ErPt in No. 62 by r2SCAN => magnetic moment 1.45 μ_B/atom
Hf3TaFe4 (110) surface in No. 123, 10.9 Å film by PBEsol => magnetic moment 0.02 μ_B/atom
FeCo2Pt, (100) film, about 7 Å thick by HSE06 => magnetic moment 1.89 μ_B/atom
Mn4Fe8CoNi in No. 5 by r2SCAN => magnetic moment 2.82 μ_B/atom
Cr5Rh (110) surface in No. 123, 8.0 Å film by PBEsol (remark: doubtful) => magnetic moment 0.35 μ_B/atom
Sc3HfCu2 (110) surface in No. 99, 9.0 Å film by PBEsol => magnetic moment 0.00 μ_B/atom
Co3Al2Si (110) surface in No. 123, 7.9 Å film by PBEsol => magnetic moment 0.02 μ_B/atom
Cs2LiCrBr6 (10-10) surface in No. 164, 19.3 Å film by r2SCAN => magnetic moment 0.30 μ_B/atom
RuCoNiAl, (100)-oriented slab, about 7 Å thick, with Pt for the outermost Al by vdW-DF-C09 => magnetic moment 0.66 μ_B/atom
HfVO4, (001)-oriented slab, about 10 Å thick ({110} on the underlying tetragonal axes) by mBEEF => magnetic moment 0.17 μ_B/atom
Co2Pd3Ni4 (110) surface in No. 12, 10.2 Å film by r2SCAN => magnetic moment 0.91 μ_B/atom
Ba3FeNb2O9 in P-3m1 by HSE06 => magnetic moment 0.27 μ_B/atom
TaNbCo4Al2 in No. 123 by LAK => magnetic moment 0.50 μ_B/atom
Fe4SiGe3 in No. 146 by r2SCAN => magnetic moment 0.79 μ_B/atom
L12 CrCo3 by BLYP => magnetic moment 0.00 μ_B/atom
CoNiCu2 (11-20) surface in No. 166, 4.9 Å film by optB88-vdW => magnetic moment 0.53 μ_B/atom
Mn3Co4Ga (100) surface in No. 139, 4.0 Å film by HSEsol => magnetic moment 2.54 μ_B/atom
Ni2PtF8, (001)-oriented slab, about 8 Å thick (on the ordered crystal's own axes) by r2SCAN (remark: not the ground state) => magnetic moment 0.36 μ_B/atom
L12 VNi3 by HSE06 => magnetic moment 0.30 μ_B/atom
Co2WSi2 (100) surface in No. 139, 3.5 Å film by r2SCAN => magnetic moment 0.59 μ_B/atom
D03 Fe3Ge by HSE06 => magnetic moment 2.07 μ_B/atom; vs experiment: saturation moment per atom 1.323 μB (saturation magnetisation)
Sn2NiF6 (10-10) surface in No. 147, 20.3 Å film by r²SCAN+rVV10 => magnetic moment 0.22 μ_B/atom
MgMnSi (100) surface in No. 129, 5.7 Å film by BEEF-vdW => magnetic moment 0.78 μ_B/atom
VFePtPd (100) surface in No. 119, 5.6 Å film by r2SCAN (remark: doubtful) => magnetic moment 1.20 μ_B/atom
hexagonal Sm2O3 (0001) surface in No. 164, 11.5 Å film by PBEsol => magnetic moment 2.00 μ_B/atom
TiV2Mn (100) surface in No. 71, 5.8 Å film by BEEF-vdW => magnetic moment 0.60 μ_B/atom
Mn2Co8Al5In in No. 10 by HISS => magnetic moment 1.06 μ_B/atom
Fe4Pt (110) surface in No. 87, 13.8 Å film by r2SCAN => magnetic moment 2.46 μ_B/atom
CuGeO3 in P21/c, (010) surface, 6.8 Å film by LDA => magnetic moment 0.00 μ_B/atom
ThCr2Si2-type SmCo2Si2 (101) surface, 3.6 Å film by PBEsol (remark: doubtful) => magnetic moment 1.13 μ_B/atom
ThCrS3 in No. 62 by HSE06 (remark: not the ground state) => magnetic moment 0.80 μ_B/atom
CrRh2Te4 (110) surface in No. 12, 7.5 Å film by PBEsol => magnetic moment 0.46 μ_B/atom